Computed values

Within r²SCAN, L12 Pt₃Ag (Pm3̄m) (+1.5% uniaxial deformation along [111]) is found to have a volume of 15.8 A^3/atom. In the lab, unstrained Pt3Ag (Pm-3m) shows a volume of 14.83 Å³/atom (diffraction).
BaNb₂O₆ (barium niobium oxide) (Pmma) was studied in GGA-PBEsol, where its volume equals 14.0 A^3/atom. Experimentally, BaNb2O6 (P21/c) has a volume of 13.86 Å³/atom (diffraction).
intermetallic Mn₂Co₅Pt (P4mm) was studied in GGA-PBEsol, where its volume equals 11.7 A^3/atom.
Within GGA-PBEsol, NbAuGa (P-6m2) is found to have a volume of 16.4 A^3/atom.
AgSe (I4/m) (-2.4% uniaxial strain along [001]) was studied in GGA-PBEsol, where its volume equals 23.7 A^3/atom.
Within SevenNet-0 (machine-learned potential), Na₄LiI₅ (sodium lithium iodide) (R3̄m) is found to have a volume of 33.1 A^3/atom.
intermetallic FeGa₂ (Fddd) was studied in HSE, where its volume equals 12.8 A^3/atom.
zinc-blende CdSe (F-43m) (+1.5% uniaxial strain along [111]) was studied in HSE, where its volume equals 29.2 A^3/atom. When unstrained CdSe (P63mc) is measured, the volume is 28.05 Å³/atom (diffraction).
Within HSEsol, Nb₂Ge (niobium germanide) (I4/mcm) is found to have a volume of 16.5 A^3/atom.
Within GGA-PBEsol, Sr₄SbAsBr₂ (P2₁/m) is found to have a volume of 33.9 A^3/atom.
intermetallic In₄Co (Ibam) was studied in r²SCAN, where its volume equals 22.4 A^3/atom.
Within PET-OMAD-S+D3(BJ) (machine-learned potential), SnPt4S10 (C2/m) (at 4.5 GPa) is found to have a volume of 16.1 A^3/atom.
SiGe₂ (P6₂22) was studied in GGA-PBEsol, where its volume equals 17.4 A^3/atom.
Ba₂ScBiNb₂O₉ (Cmmm) was studied in GGA-PBEsol, where its volume equals 13.6 A^3/atom.
Within HSE, Y₂Pd₅Si₂ (yttrium palladium silicide) (P4/mmm) is found to have a volume of 17.0 A^3/atom.
Within HSE, Al₄CO₄ (Cmc2₁) (+1% uniaxial deformation along [100]) is found to have a volume of 12.4 A^3/atom. Measurements on unstrained Al4CO4 (Cmc21) find a volume of 12.46 Å³/atom (diffraction).
Mn₄Fe₂GeSi (P4̄m2) (biaxially strained by -1.2% in the (001) plane) was studied in MACE-MPA-0 (machine-learned potential), where its volume equals 11.2 A^3/atom.
Cd5Be2STe6 (Cm) was studied in PET-OMat-S+D3(BJ) (machine-learned potential), where its volume equals 29.0 A^3/atom.
Within r²SCAN, intermetallic FeNi₉Cu₂ (P4/mmm) (+1.2% uniaxial deformation along [001]) is found to have a volume of 10.8 A^3/atom.
HfSe₂I₂ (P1̄) was studied in rev-vdW-DF2, where its volume equals 31.5 A^3/atom.
BaFeRhO6 (P312) (at 1.5 GPa) was studied in DFT-LDA, where its volume equals 13.1 A^3/atom.
Within PET-OMAD-S (machine-learned potential), intermetallic TiAu₆Pb (C2/m) is found to have a volume of 18.5 A^3/atom.
TiCo3 (I4/mmm) was studied in CHGNet 0.3.0 (machine-learned potential), where its volume equals 11.6 A^3/atom. As measured, TiCo3 (Pm-3m) has a volume of 11.38 Å³/atom (diffraction).
Within GGA-PBEsol, intermetallic Ta₅Pd₂ (I4/mmm) (+2.4% uniaxial deformation along [100]) is found to have a volume of 16.8 A^3/atom.